Simulation summary

vdW-DF run on sodium chloride, neutral Na vacancy defect (Vac_Na), 32-atom cell, Cl-rich (remark: doubtful: it includes the strain energy of another functional's geometry) finished: formation energy = 0.69 eV
HSE03 run on VIn2PO8 (space group Amm2, No. 38) finished: calculated band gap = 4.32 eV
PET-MAD-S 1.6 (machine-learned potential) run on ordered In0.5Ga0.5Se (space group P4/mmm, No. 123), (110) surface plane, 5.7 Å film finished: surface energy = 0.21 J/m2
LDA run on graphite (carbon) (space group P63/mmc, No. 194), sheet, 1 layer (remark: doubtful) finished: work function = 4.49 eV [lab value: C (P63/mmc): work function 4.8 eV (film, 7 layers, Kelvin probe force microscopy in ultra-high vacuum)]
GGA-PBEsol run on ThBaTe4 (space group C2/m, No. 12), Te-site I (I_Te) (next to 1 Te), 1 in 24 (remark: doubtful) finished: substitution energy = -0.42 eV
PET-OMat-S (machine-learned potential) run on beta-silicon nitride, Si-site Ga (Ga_Si), 1 in 12 finished: substitution energy = 3.08 eV
GGA-PBEsol run on ordered Na0.5Li0.5H2N (space group Fdd2, No. 43), (010) surface plane, 6.3 Å film finished: electron affinity = 1.63 eV
r²SCAN run on BiZnCaF (space group P4/nmm, No. 129) finished: calculated widest gap near the Fermi level = 0.474 eV, calculated gap between filled and empty levels = 0.474 eV
GGA-PBEsol run on copper, substitutional Ag atom (Ag_Cu), 1 in 27 finished: density of states within about 0.4 eV of the Fermi level = 0.294 states/eV per atom
GGA-PBEsol run on Nb2TaC3 (space group Immm, No. 71), (001) surface plane, 19.0 Å film finished: work function = 3.77 eV
r²SCAN run on Ba2ZrPbO6 (space group Fm-3m), La substituting for Ba, 1 in 8 (remark: doubtful: it includes the strain energy of another functional's geometry) finished: substitution energy = -0.15 eV
PW91 run on HgGeSe2 (space group Pmn21, No. 31), (100) surface plane, 7.8 Å film (remark: doubtful: it includes the strain energy of another functional's geometry) finished: surface energy = 0.20 J/m2